[EAM (force field)] MgPt3 (I4/mmm, #139): volume = 15.6 A^3/atom [lab value: MgPt3 (P4/mmm): volume 14.00 Å³/atom (diffraction)]
[PBEsol+D3] La2MgPbO5 (Immm, #71): volume = 14.9 A^3/atom
[r2SCAN] RuMnNb4 (Pmmn, #59): volume = 16.0 A^3/atom
[r2SCAN+D3(BJ)] SnGeS2Se2 (Cm, #8), (100) plane strained biaxially by +1%: volume = 23.2 A^3/atom
[PBEsol] Ni2Ag3Mo5 (Cm, #8), under 10 GPa: volume = 14.1 A^3/atom
[r2SCAN] zircon-type VScO4: volume = 11.8 A^3/atom [lab value: volume 11.72 Å³/atom (diffraction)]
[r2SCAN] AuV2Ta6 (Immm, #71): volume = 16.9 A^3/atom
[PET-OMat-S (machine-learned potential)] Ga2V5C3 (R-3m, #166): volume = 11.4 A^3/atom
[PET-OMAD-S (machine-learned potential)] Cd2ZnMg3S4Se2 (P1, #1): volume = 23.7 A^3/atom
[r2SCAN+rVV10] Co2AlSi2 (P-3m1): volume = 12.0 A^3/atom
[r2SCAN] NbSn3S7Se (R3m): volume = 23.9 A^3/atom
[MACE-MPA-0 (machine-learned potential)] CoMgC4N4Se4 (I-4, #82): volume = 24.1 A^3/atom